* inverse trirutile V2WO6: GGA-PBEsol average DOS within approximately ±0.4 eV of the Fermi level 0.568 states/eV per atom, spin polarization around the Fermi energy 44.07 %, highest spin magnetic moment among all atomic sites 1.253 μ_B; vs expt.: ordered moment 0.9 μB (for V, neutron powder diffraction)
* ordered Al0.75Ga0.25B2 (space group Fmmm): r2SCAN meta-GGA average DOS within approximately ±0.4 eV of the Fermi level 0.127 states/eV per atom, energy of mixing ΔE_mix (reference states: AlB2 and GaB2, both in space group P6/mmm) 16.78 meV atom⁻¹
* IrRh2Ni5 (space group I4/mmm), neutral Ir vacancy, 32-atom cell: GGA-PBEsol average DOS within approximately ±0.4 eV of the Fermi level 1.645 states/eV per atom, spin polarization around the Fermi energy -20.50 %, M_tot per cell 13.43 μ_B, highest spin magnetic moment among all atomic sites 0.744 μ_B
* Ta2NbV2C5 (space group R-3m), neutral antisite Nb on the vanadium sublattice, 40-atom cell: r2SCAN meta-GGA (remark: doubtful: the cells may differ in a second way, such as a distortion that only some of them made, so their differences needn't come from the stated change) average DOS within approximately ±0.4 eV of the Fermi level 0.377 states/eV per atom
* TiScMgS4 (space group Imma), Sn on the Ti site, 1 in 4: GGA-PBEsol average DOS within approximately ±0.4 eV of the Fermi level 0.393 states/eV per atom, spin polarization around the Fermi energy 44.99 %, M_tot per cell 2.068 μ_B, highest spin magnetic moment among all atomic sites 0.682 μ_B
* 4H-NbSe2 (space group P-6m2): GFN1-xTB (tight binding) average DOS within approximately ±0.4 eV of the Fermi level 1.115 states/eV per atom
* Y2Ni4AuAs3 (space group P-4m2), neutral Ni vacancy (site 2 of 3), 30-atom cell: r²SCAN+rVV10 average DOS within approximately ±0.4 eV of the Fermi level 0.568 states/eV per atom
* NaAlSi (space group P4/nmm), Ge substituting for Si, 1 in 8: LAK average DOS within approximately ±0.4 eV of the Fermi level 0.095 states/eV per atom
* Hf5Ta2C7 (space group C2/m): r2SCAN meta-GGA average DOS within approximately ±0.4 eV of the Fermi level 0.206 states/eV per atom
* SnVS4 (space group Imma), neutral vanadium monovacancy, 36-atom cell: GGA-PBEsol average DOS within approximately ±0.4 eV of the Fermi level 0.532 states/eV per atom, spin polarization around the Fermi energy 13.15 %, M_tot per cell 1.477 μ_B, highest spin magnetic moment among all atomic sites 0.388 μ_B
* Al6Pt2TaTi3 (space group Imm2), neutral antisite Ti on the Al sublattice (site 4 of 6), 24-atom cell: HSE06 hybrid DFT (remark: doubtful: the average over energy may be far from the value at the Fermi level itself, and can even change the other way) average DOS within approximately ±0.4 eV of the Fermi level 0.494 states/eV per atom
* orthorhombic RuB2, Sb on the Ru site, 25% Sb: HSE12 average DOS within approximately ±0.4 eV of the Fermi level 0.187 states/eV per atom